Computed values

r2SCAN+rVV10 gives BaGaGeH (space group P3m1, no. 156) a V/N of 21 Å³ per atom.
r²SCAN gives CsBiMgSe3 (space group Cmcm, no. 63) an ε_inf of 7.15.
r²SCAN gives Cs2TeSeS (space group Cm, no. 8) a V/N of 38 Å³ per atom.
r²SCAN predicts that V2TcRu (space group Fm-3m, no. 225) has a magnetic moment of 0.2 μB/atom.
HSE06 with spin-orbit coupling where it matters predicts that Zn3In2O6 (space group R3m) has a m_e* of 0.25 m₀.
r2SCAN+rVV10 predicts that KAlSiTe4 (space group P4/nbm, no. 125) has an E_form of -0.6 eV/atom.
r²SCAN gives AuScS2 (space group R-3m) a V/N of 23 Å³ per atom.
r²SCAN gives LaPtPb (space group P-62m) a V/N of 25 Å³ per atom.
r2SCAN, of the electrons alone, at long wavelengths predicts that RbI2Br (space group Pnma) has an optical anisotropy Δn of 0.680 and an optical refractive index of 2.088.
PBEsol gives InThTe (space group P4/nmm) a magnetic moment of 0.0 μB/atom.
PBEsol, from the optical spectrum predicts that SrCu2GeSb (space group P4/nmm, no. 129) (wavelength: 532, thickness: 10) has an intraband plasma frequency of 4.46 eV.
Experimentally, YMg2 (P63/mmc) has a formation enthalpy of -36.01 kJ/mol (calorimetry). PBEsol gives YMg2 (space group I4/mmm, no. 139) an E_form of -0.1 eV/atom.
PBEsol gives RhZn2 (space group Cmcm, no. 63) an intrinsic resistivity at 300 K of 7 μΩ·cm.
r2SCAN+rVV10 predicts that GaCrS2 (space group Cm, no. 8) has a V/N of 20 Å³ per atom.
r2SCAN+rVV10 predicts that LiBaBr3 (space group Ama2, no. 40) has a min ω_opt(Γ) of 50 1/cm, a top of the phonon spectrum at Γ with the LO–TO correction applied of 318 1/cm and an average polar-mode frequency ⟨ω⟩ of 105 1/cm.
r2SCAN+rVV10 predicts that Cs2K7O3I3 (space group P4/mmm, no. 123) has an E_form of -1.4 eV/atom.
r2SCAN's bands fitted to HSE06's (with spin-orbit coupling) gives BaAgTeCl (space group P4/nmm, no. 129) (temperature: 300, bands: hse06, doping: 19) a band gap (+) or band overlap (−) of the band structure used, in HSE06 with SOC of 1.95 eV.
PBEsol gives NbIrSn (space group F-43m, no. 216) a PBEsol temperature derivative of pressure at constant volume and 300 K of 3.31 MPa/K and an abs(mean α_L) (PBEsol, 300 K) of 5.9 ×10⁻⁶ K⁻¹.
rev-vdW-DF2 predicts that GeH3Cl (space group Cmc21, no. 36) has a calculated minimum direct band gap of 4.56 eV.
r2SCAN+rVV10 predicts that NdCo4B4 (space group P42/n, no. 86) (remark: 4f moments left out; the magnetic order is undecided) has a magnetic moment of 0.0 μB/atom.
HSE06 predicts that BiAl(BO3)2 (space group C2, no. 5) has an E_form of -2.4 eV/atom.
r²SCAN predicts that KAuTe (space group Pmma, no. 51) (remark: without LO-TO splitting) has a highest optical phonon frequency at Γ of 194 1/cm.
PBEsol predicts that Hf2AlB2 (space group P-6m2, no. 187) has an intrinsic resistivity at 300 K of 19 μΩ·cm.
r²SCAN gives YBeB (space group P-6m2, no. 187) an E_form of -0.2 eV/atom.